{"compound": "ordered Mg₀.₂₅Cd₀.₇₅S", "space_group": "P4̄3m", "system": "cadmium-on-magnesium antisite, in the growth that favours it most", "method": "r²SCAN+rVV10 with HSE06 band edges", "formation energy with Fermi level in mid gap [eV]": -0.07}
{"compound": "Sr6FeIr2O12", "space_group": "C2/m", "system": "(110) surface, ending in Sr over O and FeO", "method": "r2SCAN meta-GGA", "work function [eV]": 3.07}
{"compound": "Nb₄B₃C₂(001) slab", "space_group": "Cmcm", "system": "Nb₄B₃C₂ termination above Nb₄B₃C₂", "method": "r2SCAN meta-GGA", "surface energy [J/m2]": 3.12}
{"compound": "Mo₀.₇₃₃Mn₀.₂₆₇B", "space_group": "Cmcm", "system": "random alloy", "method": "r2SCAN meta-GGA", "formation energy [eV/atom]": -0.47}
{"compound": "K₂SeBr₆", "space_group": "P4/mnc", "system": "oxygen incorporated on the bromine sublattice, site 4e at 0 0 0.24", "method": "r²SCAN+rVV10 with HSE06 band edges", "unpaired electrons (charge +1)": 0.00, "unpaired electrons (charge 0)": 1, "unpaired electrons (charge -1)": 0.00}
{"compound": "ZrW2O8", "space_group": "P213", "system": "Cl on O's site, site 4a at 0.48 0.48 0.48", "method": "r²SCAN with HSE06 band edges", "remark": "further charges may be stable", "transition level above valence band (+1/0) [eV]": 3.88, "transition level below conduction band (+1/0) [eV]": 1.30}
{"compound": "Al2AsP", "space_group": "P-4m2", "system": "P on As's site, in the growth that favours it most", "method": "r²SCAN with HSE06 band edges", "formation energy with Fermi level at valence band top (charge 0) [eV]": -0.03}
{"compound": "Ga7AlO12", "space_group": "P-1", "system": "neutral Al vacancy, Al-rich", "method": "r2SCAN meta-GGA", "unrelaxed formation energy [eV]": 14.66, "change of net moment [μB]": 3}
{"compound": "Ag₂GaBS₄(110) slab", "space_group": "I4̄", "system": "S termination above AgB, from the bulk band edges", "method": "r2SCAN meta-GGA", "electron affinity [eV]": 3.86}
{"compound": "AgCuCdSiSe4", "space_group": "I-4", "system": "Al on Si's site", "method": "r²SCAN with HSE06 band edges", "unpaired electrons (charge 0)": 1, "unpaired electrons (charge -1)": 0.00}
{"compound": "Sb₂OSe₂", "space_group": "C2/m", "method": "HSE06 hybrid DFT", "computed layer band gap [eV]": 2.21}
{"compound": "Ca₃NiMnO₆(022̄1) slab", "space_group": "R3̄c", "system": "O termination above CaNiO (out of CaNiO₂) and O and, on the other side, O (out of CaNiO₂) termination above O and Ca", "method": "r²SCAN+U", "mean surface energy [J/m²]": 1.54, "filled surface states above valence top [eV]": 0.78, "empty surface states below conduction bottom [eV]": 0.46, "mean tensile surface stress averaged over directions [N/m]": 0.5}
{"compound": "HfO₂", "space_group": "Pca2₁", "system": "titanium incorporated on the hafnium sublattice complexed with an oxygen interstitial", "method": "HSE06 hybrid DFT", "remark": "Ti_Hf–O_i(-6) may not be converged", "binding energy (positive if they attract) (Fermi level at the conduction band's bottom) [eV]": 0.02}
{"compound": "TbAu₂Si₂(001) slab", "space_group": "I4/mmm", "system": "a half-occupied layer of Au termination above Si", "method": "r2SCAN meta-GGA", "surface energy [J/m2]": 1.05}
{"compound": "Mg₂TiIr₅B₂", "space_group": "P4/mbm", "system": "neutral vacant boron site, B-rich", "method": "r2SCAN meta-GGA", "unrelaxed formation energy [eV]": 2.01, "change of net moment [μB]": 0.0}
{"compound": "ordered In₀.₂Al₀.₈Sb", "space_group": "Imm2", "system": "antimony interstitial", "method": "r²SCAN+rVV10 with HSE06 band edges", "remark": "further charges may be stable", "transition level above valence band (+1/-1) [eV]": 0.70, "transition level below conduction band (+1/-1) [eV]": 0.90}
{"compound": "BaNiO₂", "space_group": "Cmcm", "system": "nitrogen incorporated on the oxygen sublattice, in the growth that favours it most", "method": "r²SCAN with HSE06 band edges", "formation energy with Fermi level at valence band top (charge +1) [eV]": 2.76, "formation energy with Fermi level at valence band top (charge 0) [eV]": 1.89, "formation energy with Fermi level at valence band top (charge -1) [eV]": 3.49}
{"compound": "GdScS3", "space_group": "Pnma", "system": "(121) surface, ending in S over 2 S, S and S", "method": "r2SCAN meta-GGA", "outer atoms move out from slab middle (S) [Å]": 0.06}
{"compound": "type-I clathrate Si(211) slab", "space_group": "Pm3̄n", "system": "a half-occupied layer of Si termination above a half-occupied layer of Si, a half-occupied layer of Si and Si", "method": "r2SCAN meta-GGA", "outer atoms move out from slab middle (Si) [Å]": 0.39}
{"compound": "Cu₂MgO₄", "space_group": "I4₁/a", "system": "lithium incorporated on the magnesium sublattice, in equilibrium with the phases into which the crystal would decompose", "method": "r²SCAN with HSE06 band edges", "formation energy with Fermi level in mid gap [eV]": 1.72}
{"compound": "BaMoO₃(001) slab", "space_group": "Cm", "system": "Mo termination above BaO₃ and, on the other side, 3 O termination above Ba", "method": "r²SCAN+U", "mean surface energy [J/m²]": 0.81, "mean tensile surface stress averaged over directions [N/m]": -1.2}
{"compound": "Fe₀.₇₅Mo₀.₂₅", "space_group": "Im3̄m", "system": "random alloy", "method": "r2SCAN meta-GGA", "mean sizes of spin moments in atomic spheres (Fe) [μB]": 2.63, "mean sizes of spin moments in atomic spheres (Mo) [μB]": 0.34}
{"compound": "Ta", "space_group": "Im3̄m", "method": "r2SCAN meta-GGA", "computed band gap [eV]": 0.00, "measured": "band gap = 0 eV (a metal, no gap)"}
{"compound": "Ca3Zn9Al2", "space_group": "Immm", "system": "(011) surface, ending in half a plane of Zn over Zn and CaZnAl", "method": "r2SCAN meta-GGA", "work function [eV]": 3.77}
{"compound": "monoclinic ZrO₂", "space_group": "P2₁/c", "system": "germanium incorporated on the zirconium sublattice complexed with strontium incorporated on the zirconium sublattice", "method": "HSE06 hybrid DFT", "remark": "the host may rearrange around Ge_Zr–Sr_Zr(+1); a lower state of Ge_Zr–Sr_Zr(+1) may be missing", "net spin moment (charge +1) [μB]": 1}
{"compound": "TiSn2O4", "space_group": "P42/mbc", "system": "interstitial Ti", "method": "HSE06 hybrid DFT", "transition level above valence band (+4/+3) [eV]": 1.19, "transition level below conduction band (+4/+3) [eV]": 0.77}
{"compound": "MgSe", "space_group": "R3m", "system": "(11-20) surface, ending in MgSe over MgSe, from the bulk band edges", "method": "r²SCAN+rVV10", "electron affinity [eV]": 3.27}
{"compound": "ZnGa₂S₄", "space_group": "P4̄2m", "system": "sulfur-on-gallium antisite", "method": "r²SCAN with HSE06 band edges", "zero phonon line (electron capture at charge 0) [eV]": 1.66, "relaxation energy (electron capture at charge 0) [eV]": 0.51, "mean phonon energy (electron capture at charge 0) [meV]": 35, "lower bound on the Huang Rhys factor (electron capture at charge 0)": 14.7, "classical barrier to nonradiative capture (electron capture at charge 0) [eV]": 0.65, "emission peak if radiative (electron capture at charge 0) [eV]": 1.15}
{"compound": "rutile ZnF₂", "system": "copper interstitial", "method": "r²SCAN with HSE06 band edges", "unpaired electrons (charge +3)": 2, "unpaired electrons (charge +2)": 1, "unpaired electrons (charge +1)": 0.00, "unpaired electrons (charge 0)": 1, "unpaired electrons (charge -1)": 0.00}
{"compound": "HfSiO₄", "space_group": "I4₁/amd", "system": "nitrogen incorporated on the oxygen sublattice complexed with a silicon-on-hafnium antisite", "method": "PBE0", "remark": "N_O–Si_Hf(+4) may not be converged", "binding energy (positive if they attract) (N_O(+4) + Si_Hf(0) → N_O–Si_Hf(+4)) [eV]": 3.59}
{"compound": "rock-salt CaS", "space_group": "Fm-3m", "system": "F on S's site, in the growth that favours it most", "method": "r²SCAN with HSE06 band edges", "formation energy with Fermi level in mid gap [eV]": -0.41}
{"compound": "kesterite Cu₂BeSnSe₄", "system": "antimony incorporated on the tin sublattice", "method": "r²SCAN with HSE06 band edges", "unpaired electrons (charge +1)": 0.00, "unpaired electrons (charge 0)": 1, "unpaired electrons (charge -1)": 0.00}